Computed values

Task: estimate the PET-OMAD-S (machine-learned potential) result for PdNi<sub>3</sub>Ge<sub>2</sub>Si<sub>2</sub> (Pm) (at 3 GPa).
Answer: volume per atom 12.9 Å³/atom

Task: estimate the r²SCAN result for In4ScSbAs5N (P3m1).
Answer: formation energy from the elements -0.20 eV per atom

Q: What does vdW-DF give for a sheet of MoVS4 (+2% uniaxial strain in its plane, at right angles to a shortest lattice vector, other dimensions held)?
A: The density of states within about 0.2 eV of the Fermi energy is 0.561 states/eV per atom, the total energy per atom referenced to zero strain is 3.881 meV per atom and the uniaxial membrane stress (negative in compression) is 1.960 N/m.

Task: estimate the LDA result for YAl<sub>3</sub>O<sub>6</sub> (Pm) (remark: doubtful: it includes the strain energy of another functional's geometry).
Answer: formation energy from the elements -3.34 eV per atom

Task: estimate the GGA-PBEsol result for ZrSi<sub>2</sub>N<sub>4</sub> (P2<sub>1</sub>/m) (remark: doubtful).
Answer: hole effective mass m<sub>h</sub>* harmonically averaged over directions 1.480 m0

Q: What does GGA-PBE give for Pb<sub>2</sub>HfZrO<sub>6</sub> (Fm-3m) (remark: doubtful)?
A: The hole effective mass m<sub>h</sub>* harmonically averaged over directions is 1.677 m0.

Q: What does GGA-PBEsol give for orthorhombic platinum monogermanide (-2.4% biaxial strain in the (001) plane)?
A: The density of states within about 0.2 eV of the Fermi energy is 0.257 states/eV per atom, the total energy per atom referenced to zero strain is 14.38 meV per atom and the mean biaxial stress (tension positive) is -6.061 GPa.

Q: What does GGA-PBE give for ordered Hg<sub>0.5</sub>Cd<sub>0.5</sub>Se (P3m1) (at 1 GPa)?
A: The volume per atom is 29.6 Å³/atom.

Task: estimate the PBE+U result for RbV<sub>3</sub>NbO<sub>9</sub> (Pmn2<sub>1</sub>).
Answer: volume per atom 13.4 Å³/atom

Q: What does GGA-PBEsol give for Mn2OSe (R-3m)?
A: The formation energy from the elements is -0.62 eV per atom.

Q: What does GGA-PBEsol give for willemite-II silicon nitride (I-43d) (-0.75% uniaxial strain along [111])?
A: The hole effective mass m<sub>h</sub>* harmonically averaged over directions is 1.284 m0, the total energy per atom referenced to zero strain is 0.928 meV per atom and the tension-positive uniaxial stress is -3.870 GPa.

Q: What does GGA-PBE give for Hf3VO8 (P-4m2)?
A: The net magnetization is 0.08 μB/atom.

Q: What does LDA give for ordered Zr<sub>0.5</sub>Ti<sub>0.5</sub>Si (Pmmm) (at 4 GPa) (remark: doubtful: the k-mesh, or the interpolation on it, may be too coarse)?
A: The density of states within about 0.2 eV of the Fermi energy is 0.491 states/eV per atom and the average Fermi velocity is 4.927 10⁵ m/s.

Q: What does GGA-PBEsol give for Ba2NF (P-3m1) (+4.5% biaxial strain in the (0001) plane, other dimensions held)?
A: The average electron effective mass is 0.30 m0.

Q: What does vdW-DF give for Al2BiGa5O12 (R3, no. 146)?
A: The hole effective mass m<sub>h</sub>* harmonically averaged over directions is 2.658 m0.

Q: What does r²SCAN give for ZrW<sub>3</sub>O<sub>8</sub> (P-4m2) (remark: doubtful)?
A: The density of states within about 0.4 eV of the Fermi energy is 0.392 states/eV per atom.

As measured, YTaO4 (P2/c) has a Young's modulus of 182 GPa (film, nanoindentation).
Task: estimate the MACE-MPA-0 (machine-learned potential) result for YTaO4 (Cmmm).
Answer: G<sub>VRH</sub> 75.10 GPa, Hill Young's modulus E<sub>H</sub> 196.5 GPa, Voigt-Reuss-Hill Poisson ratio ν<sub>VRH</sub> 0.308, isotropic aggregate V<sub>P</sub> 6.314 km/s, isotropic aggregate V<sub>S</sub> 3.324 km/s and elastic Debye temperature θ<sub>D</sub> 463.6 K

Q: What does GGA-PBE give for ordered Sc<sub>0.8</sub>In<sub>0.2</sub>N (R-3m) (-0.75% biaxial strain in the (10-10) plane)?
A: The cell length a is 3.234 angstrom, the unit-cell parameter c is 38.98 angstrom, the theoretical density is 5.175 g/cc, the average distance from each atom to its closest neighbor is 2.255 angstrom, the shortest N–neighbor distance in the first coordination shell is 2.234 angstrom and the longest N bond length in the first coordination shell is 2.331 angstrom.

Q: What does BLYP give for MgZn3O4 (Pmm2)?
A: The minimum optical phonon frequency ω<sub>min</sub> at the Γ point (imaginary modes negative) is 99.58 cm^-1.

Task: estimate the LDA result for Sr2H3I (P-3m1) (+1% uniaxial strain along [1-100]).
Answer: volume per atom 18.3 Å³/atom

Task: estimate the SevenNet-l3i5 (machine-learned potential) result for ZrSiC2 (R3m) (remark: doubtful: the cell is unstable against strain in DFT).
Answer: G<sub>VRH</sub> 50.92 GPa, Hill Young's modulus E<sub>H</sub> 137.3 GPa, C<sub>11</sub> 259.9 GPa, C<sub>12</sub> 109.2 GPa, C<sub>13</sub> 87.53 GPa and C<sub>33</sub> 268.8 GPa

Q: What does PW91 give for Sc<sub>2</sub>Pt<sub>3</sub>Si<sub>2</sub> (Pbam) (+2.25% biaxial strain in the (010) plane)?
A: The density of states within about 0.4 eV of the Fermi energy is 0.281 states/eV per atom.

Task: estimate the r²SCAN result for Ru<sub>2</sub>Rh (C2/c) (+1.2% uniaxial strain along [001]).
Answer: volume per atom 13.7 Å³/atom

Task: estimate the HSE result for W<sub>2</sub>SSe<sub>2</sub>Te (P3m1) (P3m1 order with 10% unlike pairs).
Answer: calculated E<sub>gap</sub> 0.42 eV

Task: estimate the r²SCAN result for TiW (Cmmm) (+2% biaxial strain in the (010) plane).
Answer: density of states within about 0.2 eV of the Fermi energy 1.377 states/eV per atom, average Fermi velocity 4.033 10⁵ m/s, total energy per atom referenced to zero strain 10.88 meV per atom and mean biaxial stress (tension positive) 5.229 GPa

Task: estimate the GGA-PBE result for NbW3 (P2/m).
Answer: volume per atom 16.5 Å³/atom

Q: What does PET-OMat-S (machine-learned potential) give for ordered HgSe<sub>0.5</sub>Te<sub>0.5</sub> (P3m1)?
A: The formation energy from the elements is -0.16 eV per atom.

Task: estimate the SCAN result for YScAlN<sub>3</sub> (Imm2) (at 4 GPa).
Answer: calculated minimum vertical band gap 1.476 eV

Q: What does Tersoff (force field) give for GeSi<sub>5</sub> (P3m1) (+2% biaxial strain in the (0001) plane)?
A: The volume per atom is 21.1 Å³/atom.

Task: estimate the GGA-PBEsol result for BaSrHfZrO<sub>6</sub> (Pmmm) (+2.25% shear strain between [001] and [010]) (remark: doubtful: the cells may differ in a second way, such as a distortion that only some of them made, so their differences needn't come from the stated change).
Answer: calculated minimum vertical band gap 3.541 eV

As measured, SrTiO3 (Pm-3m) has a band gap of 3.2 eV (298 K).
Task: estimate the GW (G0W0@PBE) result for cubic strontium titanate (Pm-3m).
Answer: calculated E<sub>gap</sub> 3.19 eV

Q: What does PBE+D3 give for Al2AsSb (P3m1) (remark: without LO-TO splitting)?
A: The highest phonon wavenumber at q = 0 (without LO–TO splitting) is 354 cm^-1.